Calculated properties

At the DFT (r2SCAN) level, orthorhombic CaTiO3 (Pnma) shows a calculated bandgap energy of 2.83 eV. Experimentally, it has a band gap of 3.6 eV (approximate).
At the r2SCAN+U level, SrMgMn(PO₄)₂(011̄) (P1̄, no. 2) shows an ionization potential (IP) of 6.18 eV.
According to Boltzmann equation in r2SCAN+U, nickel vanadium oxide (Ni₄V₂O₉) (P3̄c1, no. 165) (remark: without scattering by spins) has a lattice thermal conductivity anisotropy κ_max/κ_min at 300 K (r2SCAN+U, BTE) of 1.07, a minimum over directions of the lattice thermal conductivity κl at 300 K from Boltzmann transport using r2SCAN with a Hubbard U correction of 5.95 W/(m·K), an orientation-averaged phonon thermal conductivity at T = 300 K from r²SCAN+U Boltzmann transport calculations of 6.22 W/(m·K) and a mean phonon thermal conductivity κph at 300 K and 20 nm grain size calculated using r2SCAN with a Hubbard U correction of 2.87 W/(m·K).
At the hybrid DFT (HSE06) level, tantalum palladium selenide (Ta₂Pd₃Se₈) (Pbam, no. 55) shows a calculated bandgap energy of 1.15 eV.
At the DFT (r2SCAN) level, Sc2BiSe (R-3m) shows an electrical resistivity due to phonon scattering at 300 K in the direction of highest conductivity, calculated with r²SCAN of 39.27 μΩ-cm, a r2SCAN electrical resistivity anisotropy ratio (max/min) of 1.69, a Ziman resistivity ρe-ph at T = 77 K (r²SCAN) of 7.29 μΩ-cm, a temperature coefficient of the phonon-limited resistivity at 300 K in r2SCAN of 0.359 % per K, an electron transport lifetime τtr at 300 K (Drude model, r2SCAN) of 8.1 fs and a r2SCAN plasma frequency of 3.64 eV.
According to DFT (r2SCAN), bismuth scandium selenide (BiScSe) (P4/nmm, no. 129) has a net magnetization of 0.00 μB per atom.
At the r2SCAN+U level, Mg2W3O8 (P63mc) shows a crystallographic density Dx of 8.40 g/cm3 and an energy above the lowest-energy combination of other phases of 81 meV atom⁻¹.
At the r2SCAN+rVV10 level, the (100) surface of sulvanite Cu3NbTe4 (P-43m) shows a surface energy per unit area of 0.56 J/m².
At the r2SCAN+rVV10 level, defect chalcopyrite HgIn₂Se₄ shows a net magnetization of 0.00 μB per atom.
According to r2SCAN with the gap of HSE06, with independent particles, rutile GeO₂ (P4₂/mnm, no. 136) has a max. principal optical refractive index extrapolated to zero photon energy of 1.96 and a WDD single-effective-oscillator energy Eo of 11.9 eV.
At the rev-vdW-DF2 level, 2H-MoTe₂ shows a net magnetization of 0.00 μB per atom.
According to hybrid DFT (HSE06), bismuth scandium molybdenum oxide (Bi₃ScMo₂O₁₂) (C2/c, no. 15) has a calculated Eg^dir of 3.91 eV and a calculated electronic band gap Eg with SOC included of 3.71 eV.
At the anisotropic Eliashberg theory in r2SCAN level, NbPS (Immm, no. 71) shows an anisotropic Eliashberg Tc (r2SCAN) of 5.6 K. In experiments on it, the superconducting temperature is 13 K.
At the hybrid DFT (HSE06) level, Mg₂TeS (I4̄2d, no. 122) shows a calculated bandgap energy of 3.40 eV.
According to HSE06, with r2SCAN's spin-orbit correction, sodium silver oxide (NaAg₃O₂) (Ibam, no. 72) (wavelength: 355, thickness: 2000, diameter: 50, bias: 3, gap: HSE06, bands: semilocal, hole mobility: 1) (remark: with an input set by hand) has a calculated photodiode band gap of 1.75 eV.
At the linear response in r2SCAN level, molybdenum nickel boride (MoNiB₂) (Pnma, no. 62) shows an EPC constant λ (r2SCAN, SOC-corrected where applicable) of 0.19.
According to DFT (r2SCAN), Ti₄Al₂CO (Pmma, no. 51) has a ΔHf of -1.23 eV/atom.
At the the Boltzmann equation for a metal (r2SCAN, scaled by Ziman's formula, with PBEsol's spin-orbit correction) level, indium tin antimonide (InSnSb) (P3m1, no. 156) shows a phonon-limited resistivity at 77 K from the Ziman formula (r2SCAN, including any spin-orbit correction) of 4.60 μΩ-cm.
At the DFT (PBEsol) level, indium selenide (In₃Se₄) (R3̄m, no. 166) shows a net magnetization of 0.00 μB per atom.
According to DFT (r2SCAN), intermetallic Mn₅Fe₂ (C2/c, no. 15) has a net magnetization of 0.00 μB per atom.
According to r2SCAN+rVV10, the (100) surface of Cd2ZnTe2S (Cmc21) has a surface energy per unit area of 0.38 J/m².
At the Boltzmann equation in PET-MAD, on a structure that the potential relaxed and DFT didn't level, yttrium magnesium selenide (Y₂MgSe₄) (Pnma, no. 62) (temperature: 300) shows an average phonon thermal conductivity at 300 K from Boltzmann transport with an ML potential of 2.69 W/(m·K), a largest eigenvalue of the κl tensor at 300 K (MLIP + BTE) of 3.01 W/(m·K), a smallest principal value of the MLIP-based BTE lattice thermal conductivity tensor at 300 K of 2.07 W/(m·K), a κL anisotropy (max/min) at 300 K from the phonon BTE with an ML potential of 1.45, a directionally averaged lattice thermal conductivity κL of the isotopically pure crystal at 300 K from the phonon BTE with an ML potential of 2.72 W/(m·K) and a mean ratio of phonon linewidth to phonon frequency at 300 K from the Boltzmann equation with MLIP force constants of 1.52 %.
At the Boltzmann equation in r2SCAN, with O's mass set to 60 level, reidite (ZrSiO4) (I41/a) (temperature: 300, mass of: O, mass: 60.0) shows a coherence fraction κC/(κP + κC) at 300 K from r2SCAN BTE calculations with one element's mass modified of 2.95 %, a Γ_4ph/Γ_total of heat-carrying phonons at 300 K (r2SCAN, BTE, mass of one element changed) of 3.0 %, a mean free path above which phonons carry half of the heat at 300 K (Boltzmann transport equation, r²SCAN, altered mass for one element) of 23.6 nm, an a-axis lattice thermal conductivity κ_lat at 300 K with mass substitution on one element (r2SCAN, phonon BTE) of 14.11 W/(m·K), a b-direction κph at 300 K from the Peierls–Boltzmann equation at the r²SCAN level, with one element assigned a different atomic mass of 14.11 W/(m·K) and a lattice thermal conductivity along the c axis at 300 K (BTE, r2SCAN, one element's mass modified) of 9.46 W/(m·K).
At the hybrid DFT (HSE06) level, cinnabar (HgS) (P3₂21, no. 154) shows a calculated Eg^dir of 2.26 eV. Experiment gives HgS (P3221) a band gap of 2.1 eV (cinnabar (alpha), direct).
At the Boltzmann equation in the hybrid HSE06 level, Ga₄GeSb₂Te (I4̄2m, no. 121) shows a coherence fraction κC/κL at 300 K (HSE06, BTE) of 1.00 %, a lattice thermal conductivity anisotropy ratio κ_max/κ_min at 300 K (BTE, HSE06) of 1.12, a smallest principal value of the HSE06 BTE lattice thermal conductivity tensor at 300 K of 12.01 W/(m·K), a mean relative phonon linewidth at 300 K (BTE, HSE06) of 0.70 % and a directionally averaged HSE06 κL at 300 K of 13.0 W/(m·K).
At the hybrid DFT (HSE06) level, Sc3AsTe3 (P21/m) shows a calculated Eg^dir of 0.35 eV, a crystallographic density Dx of 5.15 g/cm3 and an energy above the lowest-energy combination of other phases of 41 meV atom⁻¹.
At the DD-r2SCANH with spin-orbit coupling level, Bi2GeO5 (Cmc21) shows a difference between the lowest direct and fundamental band gaps (E_dir − Eg) in DD-r2SCANH of 0.17 eV.
At the G0W0 from r2SCAN level, calcium titanium oxide (CaTi₂O₄) (Cmcm, no. 63) (start: r²SCAN) shows an excited-electron lifetime at 2 eV from one-shot GW of 1.5 fs, an electron λ_inel (2 eV, G₀W₀) of 0.1 nm, a G0W0 hole lifetime at 2 eV of 0.9 fs, an inelastic mean free path (IMFP) of 2 eV holes from G₀W₀ of 0.2 nm and an electron λ_inel (5 eV, G₀W₀) of 0.2 nm.
At the DFT (r2SCAN) level, rhombohedral BaTiO₃(112̄0) (R3m, no. 160) shows a surface energy per unit area of 1.16 J/m².
At the Meep, on r2SCAN level, intermetallic Pr₄IrAl (F4̄3m, no. 216) shows a dense L/S contrast of the mask of 92.9 % and a mask-induced best-focus difference between two pitches of 15.1 nm.
According to Meep, on r2SCAN, intermetallic LiPu₄Ir₃ (Im3̄m, no. 229) has a wire grid polarizer contrast ratio at 193 nm of 17.4 dB and a transmission of the wire grid at 193 nm of 30 %.
At the DFT (r2SCAN) level, Y2ZrO5 (P21/c) shows an optical dielectric constant of 4.21, a lowest optical phonon frequency at Γ of 76 cm⁻¹ and a highest Γ-point phonon frequency including LO–TO splitting of 742 cm⁻¹.